Computed values

CaAgAu2Ga2 (P-3m1) by r2SCAN => principal component of the electric field gradient at the gold site 15.9 ×10²¹ V/m², asymmetry parameter of the electric field gradient at Au 0.00, Au quadrupolar coupling magnitude 211 MHz, highest-frequency Au NQR line 105 MHz
Cu2InBSe4 (I-4), Sn at the In position (SnIn) by HSE06 => transition level ε(0/+1) measured from the VBM 1.15 eV, transition level ε(0/+1) measured down from the CBM 0.57 eV, transition level ε(−1/0) measured from the VBM 1.43 eV, transition level ε(−1/0) measured down from the CBM 0.28 eV
LaCuHf2N4 (Cmcm), Hf on Cu's site, in equilibrium with the phases into which the crystal would decompose by r²SCAN with HSE06 band edges (remark: further charges may be stable) => formation energy at the VBM for charge state +3 0.85 eV
Rh2MoO6 (P42/mnm), n-type carriers by r²SCAN + SOC (remark: The undoped crystal's own electrons and holes change the coefficient by 10 μV/K or more up to 10²¹ per cm³ at 300 K, up to 10²¹ at 600 K and up to 10²¹ at 900 K, and the second set's often at heavier doping and lower temperature too. Those values, of which some even have their sign reversed, hang on the overlap, and on giving electrons and holes the same relaxation time. r2SCAN can close a real gap. HSE06 gives these bands a gap of 0.63 eV) => thermopower S with 1e+18 carriers/cm³ at 600 K -7 μV/K
Zr7Pt3 (P63mc) by r2SCAN => principal component of the electric field gradient at the platinum site 40.4 ×10²¹ V/m², asymmetry parameter of the electric field gradient at Pt 0.10
Ce3Au3Bi4 (I-43d), calculated at 300 K by r²SCAN+rVV10 => 50% quantile of the κL-weighted phonon frequency distribution for a 100 nm grain size 29 cm-1, 90% quantile of the κL-weighted phonon frequency distribution for a 100 nm grain size 70 cm-1
Ba2MgCu2 (R-3m) by r²SCAN+rVV10 => average volume per atom 34 A^3/atom
rhombohedral barium bismuthate, F at the O position (FO) by r²SCAN with HSE06 band edges (remark: further charges may be stable) => transition level ε(−1/+1) measured from the VBM 0.73 eV, transition level ε(−1/+1) measured down from the CBM 0.03 eV
rhombohedral perovskite LAO, N–vacancy complex (NO–VAl) by r2SCAN => metastable transition level ε(0/+1) measured from the VBM 1.91 eV, metastable transition level ε(−1/0) measured from the VBM 1.66 eV, metastable transition level ε(−2/−1) measured from the VBM 2.14 eV, metastable transition level ε(−3/−2) measured from the VBM 1.23 eV
CoMo2S4 (C2/c) by r2SCAN => magnetic transition temperature (MFA) 232 K, energy width of the spin-wave spectrum 52 meV, largest spin-wave velocity 16 km/s, minimum spin-wave velocity 1.5 km/s
Ca3Ga2Si3O12 garnet, calculated at 300 K by r2SCAN => median phonon MFP for thermal transport 59 nm, median group velocity vg of the heat carriers 4.5 km/s, median τph (heat carriers) 13 ps
Sc3Ru2 (P4/mmm) by r2SCAN => ΘCW 305 K
V4WMn5 (P4/mmm) by r²SCAN + SOC => orbital moment per W atom (M ∥ c) 0.007 Bohr magnetons, W orbital moment for magnetization along [110] 0.016 Bohr magnetons
lanthanum copper oxyselenide (P4/nmm), Zr at the La position (ZrLa), in the growth limit that most favours this defect by r²SCAN with HSE06 band edges (remark: further charges may be stable) => formation energy at the VBM for charge state +1 0.08 eV
ordered Sc0.5Al0.5N (Pmc21), Al-on-Sc antisite (AlSc), in the growth limit that most favours this defect by r²SCAN with HSE06 band edges (remark: Its formation energy is below zero at every Fermi level, so either the crystal takes up this defect in bulk, or a competing phase that would limit it isn't listed) => E_form (EF at midgap) -0.35 eV
Ba3V2O8 (R-3m), on the r2SCAN structure by evGW0 => calculated band gap 6.5 eV [observed: band gap = 3.57 eV (powder, UV-vis diffuse reflectance)]
AgZn2InTe4 (I-42m), Mn at the Zn position (MnZn), in the growth limit that most favours this defect by r²SCAN+rVV10 with HSE06 band edges => formation energy at the VBM for charge state +1 0.37 eV, formation energy at the VBM for charge state 0 0.05 eV
Ag3ReBr2Cl6 (C2/m) by r2SCAN => TC 172 K, magnetic transition temperature (MFA) 227 K, ΘCW 227 K, Dsw 512 meV Å², exchange stiffness 1.4 pJ/m
LaIrPF (P4/nmm) by r2SCAN => principal component of the electric field gradient at the iridium site -10.4 ×10²¹ V/m², asymmetry parameter of the electric field gradient at Ir 0.00
FeGe4P4 (P1) by r2SCAN => m_pol (holes) 2.1 m₀
Fe4Pt5Au (P4/mmm) by r2SCAN => principal component of the electric field gradient at the gold site 2.24 ×10²¹ V/m², asymmetry parameter of the electric field gradient at Au 0.00, Au quadrupolar coupling magnitude 29.6 MHz, highest-frequency Au NQR line 14.8 MHz
Cd4Al6O12S (I-43m), calculated at 600 K by r2SCAN => percentage of the inverse lifetime of heat-carrying phonons due to four-phonon collisions 14, 100 × κC/(κP + κC) 11
CuSbS3 (R-3), W at the Sb position (WSb) by DD-RSH-CAM => transition level ε(0/+1) measured from the VBM 0.63 eV, transition level ε(0/+1) measured down from the CBM 0.48 eV
2H-tungsten diselenide by HSE06 + SOC => a-axis electrical conductivity per relaxation time σ/τ of the undoped material at 600 K 1.5e-05 ×10¹⁸ per Ω m s, intrinsic electrical conductivity in the c direction divided by the relaxation time at 600 K 9.8e-06 ×10¹⁸ per Ω m s